First-principles data

When Mg₃Y₃AgSi₂ (magnesium yttrium silver silicide) (P6̄2m, no. 189) is calculated with r2SCAN, the density is 4.247 g/cm³, the mean distance to the nearest neighbour is 2.879 Å, the lattice constant a is 7.247 Å, the lattice constant c is 4.329 Å and the mean distance from the Ag site to its 9 nearest neighbours is 2.894 Å.
When WCu₂ intermetallic (I4/mmm, no. 139) (constrained to the TaCu₂ lattice) is calculated with r2SCAN (remark: without LO-TO splitting), the highest zone-center phonon is 216 cm⁻¹.
We ran PBEsol on KCuGaBO₄ (I4̄, no. 82) and found that its formation energy is -1.64 eV per atom.
When Cu₃Sc₂InO₆ (copper scandium indium oxide) (C2/m, no. 12) is calculated with PBEsol (remark: doubtful: it relaxed to a cell whose proportions differ from the given one's by over 8%), the hole mass (harmonic mean over directions) is 2.555 m_e, the shear modulus (Hill average) is 40.05 GPa, the Young's modulus (Hill average) is 109.8 GPa, the highest zone-centre vibration of the computed cell is 678.5 cm⁻¹, the energy of mixing from CuInO2 and CuScO2 in the R-3m structure is 22.58 meV/atom and the Poisson's ratio (Hill average) is 0.371.
We ran HSE06 on BaCuSn (P-6m2) (on the lattice of BaAuSn) and found that its density of states within about 0.2 eV of the Fermi level is 0.563 states/eV per atom and its mean Fermi velocity is 5.020 10⁵ m/s.
When Cu2CdGeS4 (I-42m) is calculated with vdW-DF3-opt1, the volume is 19.6 Å³ per atom. Experimentally, Cu2CdGeS4 (Pmn21) has a volume of 19.85 Å³/atom (diffraction).
We ran PBEsol+DMFT on Hf₃MoC₄ (hafnium molybdenum carbide) (Cmmm, no. 65) and found that its largest lasting moment of a d shell in the paramagnet is 0.159 μB, its largest instantaneous moment of a d shell is 1.741 μB and its mass enhancement of the quasiparticles is 1.063.
When Li₂AcBSe₂S₂ (Fmm2, no. 42) is calculated with r²SCAN+D3(BJ)-ATM, the electron effective mass is 0.42 electron masses.
When HfSnPtSe₃S₃ (P1, no. 1) is calculated with vdW-DF, the electron effective mass is 0.69 electron masses.
We ran r2SCAN on Sc₂HfC₂ (scandium hafnium carbide) (Immm, no. 71) (remark: without LO-TO splitting) and found that its highest zone-center phonon is 635 cm⁻¹.
We ran PET-OMAD-S (machine-learned potential) on ordered Hf₀.₅Zr₀.₅Zn (P4/mmm, no. 123) and found that its lowest optical phonon at the zone centre (negative if imaginary) is 113.3 cm⁻¹.
When Al₃Ni₂ intermetallic (Cmmm, no. 65) is calculated with PBEsol, the volume is 13.4 Å³ per atom.